Simulation summary

crystal, symmetry, functional, bulk modulus B0 [GPa], experiment
Al2GaSb3, #119, PBEsol, 53, -
AlIn4Sr5, #123, SevenNet-l3i5 (machine-learned potential), 28, -
In3Se2S, Cm, SevenNet-0+D3(BJ) (machine-learned potential), 35, -
rock-salt GeSe, Fm-3m, r²SCAN+rVV10, 66, GeSe (Pnma): bulk modulus = 37.9 GPa